DFT results

Crystal; Symmetry; System; measured; Functional; Remark; net spin moment [μB per atom]
NbVO4; Cmmm, No. 65; -0.5% biaxial strain parallel to (100); -; DFT-PBE; -; 0.31
NiPtCo6; P4/mmm, No. 123; -; -; PW91; -; 1.37
ordered CrP0.5Sb0.5; P-6m2, No. 187; -; -; r²SCAN+rVV10; not the ground state; 1.50
cubic double perovskite barium iron molybdate; -; at a pressure of 4 GPa; Ba2FeMoO6 (Fm-3m): net moment 0.39 μB/atom (give or take 0.1, with Fe on 1.5% of the Mo sites, at 5 K, by SQUID magnetometry, on a polycrystal); DFT-HSE06; -; 0.40
ordered Hf1.5Zr0.5V; Fd-3m, No. 227; -; -; DFT-PBE; -; 0.00
FeMnBi2O6; R3, No. 146; +3% biaxial strain parallel to (0001); -; DFT (LDA); -; 0.70
VInS2Se2; P3m1, No. 156; -; -; PBE+D3(BJ); -; 0.14
MnCdSSe; R3m, No. 160; -; -; DFT-HSE06; not the ground state; 1.25
Cd3MnY10; P63/mmc, No. 194; -; -; DFT-PBE; -; 0.00
RhCo; P-6m2; -1.2% biaxial strain in the (10-10) plane; -; rSCAN; -; 1.35
CoPdNi; P3m1; -3% biaxial strain in the (11-20) plane, other dimensions held; -; DFT-PBE; -; 0.92
H2PbNi2As2O10; C2/m, No. 12; constrained to the H2PbRu2As2O10 lattice; -; DFT-r2SCAN; -; 0.12
Ni3Fe2Mn; C2/m, No. 12; -1.5% (100) biaxial strain, out-of-plane dimension fixed; -; DFT-PBEsol; -; 1.41
Mn2TeSe2O8; C2/c, No. 15; -; -; PBE+U; -; 0.00
Mn2PdCdSb2; Pm; -; -; DFT-PBEsol; doubtful: the cells may differ in a second way, such as a distortion that only some of them made, so their differences needn't come from the stated change; 0.04
Co3Rh3W2; Amm2, No. 38; uniaxially strained by +1% along [001]; -; DFT-PBEsol; -; 0.19
CaHfFe4; F-43m; -; -; DFT-PBEsol; -; 0.91
CoAl; P2/m; -; -; DFT-PBE; -; 0.18
Fe2CuF6; P42/mnm, No. 136; -; -; PBE+U; -; 0.00
Mn2Rb4Cs2O5; C2/m, No. 12; -; -; DFT-r2SCAN; -; 0.00
TiNaSSe; Pmm2, No. 25; +1% biaxial strain parallel to (001); -; DFT-HSE06; -; 0.25
bcc Fe; Im-3m; -; saturation moment per atom 2.22 μB (from saturation magnetisation); LAK; -; 2.71
siderite (FeCO3); R-3c; +1.5% uniaxial strain along [1-100]; -; DFT-PBEsol; -; 0.80
Cu6PtCo; P-6m2, No. 187; -; -; DFT-PBEsol; -; 0.18